Computed values

According to r2SCAN, Al₇NP₆ (I-4m2) (lattice parameters set to Ga₇NP₆ values) (remark: without LO-TO splitting) has a highest zone-center phonon frequency of 544 cm⁻¹.
At the HSE06 level, CoMn (Pmma) (+1% isotropic strain within the (001) plane) (remark: without LO-TO splitting) shows a highest zone-center phonon frequency of 308 cm⁻¹.
At the EAM (force field) level, Pd₇Ti (Fm-3m) (+3% isotropic strain within the (001) plane) (remark: without LO-TO splitting) shows a highest zone-center phonon frequency of 268 cm⁻¹.
At the SevenNet-0 (machine-learned potential) level, BiAuKRb (Ama2) (remark: without LO-TO splitting) shows a highest zone-center phonon frequency of 158 cm⁻¹.
According to PET-OMat-S (machine-learned potential), Co₈Mo (I4/mmm) (remark: without LO-TO splitting) has a highest zone-center phonon frequency of 259 cm⁻¹.
At the PBEsol level, AlGaInN₃ (P3m1) (remark: without LO-TO splitting) shows a highest zone-center phonon frequency of 743 cm⁻¹.
At the r2SCAN level, Pd3Zn (Pm-3m) (remark: without LO-TO splitting) shows a highest zone-center phonon frequency of 221 cm⁻¹.
According to PBEsol, Al₂Mo₃Ti₂Ta (C2) (remark: without LO-TO splitting) has a highest zone-center phonon frequency of 337 cm⁻¹.
At the r²SCAN+rVV10 level, Pt₂NbSSe₅ (P3m1) (remark: without LO-TO splitting) shows a highest zone-center phonon frequency of 326 cm⁻¹.
At the r2SCAN level, Al₇N₄Sb₃ (R3m) (remark: without LO-TO splitting) shows a highest zone-center phonon frequency of 799 cm⁻¹.
According to MACE-MPA-0 (machine-learned potential), Al₂Ca₃Te₆ (R3) (remark: without LO-TO splitting) has a highest zone-center phonon frequency of 319 cm⁻¹.
Experimentally, unstrained BaO (Fm-3m) has a highest zone-centre phonon of 146 cm⁻¹ (infrared TO mode). According to PBEsol, NiAs-type barium monoxide (P6₃/mmc) (-3% biaxial strain in (11-20), no Poisson relaxation) (remark: without LO-TO splitting) has a highest zone-center phonon frequency of 458 cm⁻¹.